Computed values

compound & symmetry & system & method & volume [Å³/atom] & observed \\
\hline
Ga$_2$AlN$_3$ & I$\bar{4}$m2 & - & LDA & 11.1 & - \\
sphalerite ZnTe & - & -0.5% equibiaxial strain in (111) & GGA-PBEsol & 27.7 & unstrained ZnTe (F-43m): volume 28.22 Å³/atom (diffraction) \\
LaIr2Si2 & I4/mmm & - & optB88-vdW & 17.9 & volume 17.18 Å³/atom (diffraction) \\
fcc Sn & - & - & r²SCAN & 27.4 & Sn (I41/amd): volume 27.06 Å³/atom (298 K, diffraction) \\
vacancy-ordered double perovskite rubidium hexachloroplatinate(IV) & - & - & PET-OMat-S (machine-learned potential) & 29.8 & volume 26.81 Å³/atom (diffraction) \\
D022 TaAl$_3$ & - & - & GGA-PBEsol & 15.6 & volume 15.75 Å³/atom (293 K, diffraction) \\
In & Cmce & - & GGA-PBEsol & 28.3 & In (I4/mmm): volume 26.02 Å³/atom (diffraction) \\
Ruddlesden-Popper Ba$_2$SnO$_4$ & I4/mmm & at 4.5 gigapascals & PET-MAD-S 1.6 (machine-learned potential) & 15.8 & Ba2SnO4 (I4/mmm) at ambient pressure: volume 16.17 Å³/atom (diffraction) \\
Li$_2$CuAs & P6$_3$/mmc & - & PET-OMAD-S (machine-learned potential) & 14.6 & - \\
InPS$_4$ & I$\bar{4}$ & - & r²SCAN & 24.9 & volume 23.87 Å³/atom (diffraction) \\
Zr2NbCN2 & I4mm & - & PET-OMAD-S (machine-learned potential) & 11.6 & - \\
antifluorite K$_2$Te & - & - & GGA-PBEsol & 43.7 & volume 45.15 Å³/atom (diffraction) \\
L11 NiCu & - & - & LDA & 10.4 & - \\
alpha-Hf & - & - & r²SCAN & 22.3 & volume 22.35 Å³/atom (diffraction) \\
HgZnSe$_2$ & R3m & - & Stillinger-Weber (force field) & 25.3 & - \\
B1 YS & - & - & GGA-PBEsol & 20.3 & volume 20.65 Å³/atom (diffraction) \\
TiPtCoAl & P4mm & - & GGA-PBE & 14.0 & - \\
VNbCN & R3m & - & r²SCAN & 10.0 & - \\
fluorite-type PtAl2 & Fm-3m & - & PET-OMAD-S (machine-learned potential) & 17.1 & volume 17.20 Å³/atom (diffraction) \\
CdCl2-type CdBr$_2$ & - & - & r2SCAN+D3(BJ) & 28.9 & - \\
Y$_2$C & R$\bar{3}$m & at 6 gigapascals & r²SCAN & 21.4 & Y2C (R-3m) at ambient pressure: volume 22.71 Å³/atom (diffraction) \\
antifluorite Rb2S & Fm-3m & - & r²SCAN & 39.1 & volume 37.31 Å³/atom (diffraction) \\
NiSi2 & Fm-3m & at 5 GPa & r²SCAN & 12.6 & NiSi2 (Fm-3m) at ambient pressure: volume 13.17 Å³/atom (diffraction) \\
B4 ZnO & - & - & LDA & 11.2 & volume 11.90 Å³/atom (293 K, diffraction) \\